Calculated properties

When Au1 In2 in P4/nmm is calculated with PET-OMat-S (machine-learned potential) (remark: doubtful: it relaxed to a cell whose proportions differ from the given one's by over 8%), the mean atomic volume is 24.1 Å³/atom. As measured, Au1 In2 (Fm-3m) has a volume of 22.91 Å³/atom (diffraction).

When BiSbTe2Se in R3m is calculated with PBE+D3(BJ), the mean atomic volume is 30.6 Å³/atom.

We ran PBE+D3(BJ) on S5 Se1 Sn3 in R3 and found that its mean atomic volume is 23.0 Å³/atom.

When Mg1 O4 Zn3 in Pm is calculated with LDA, the mean atomic volume is 11.5 Å³/atom.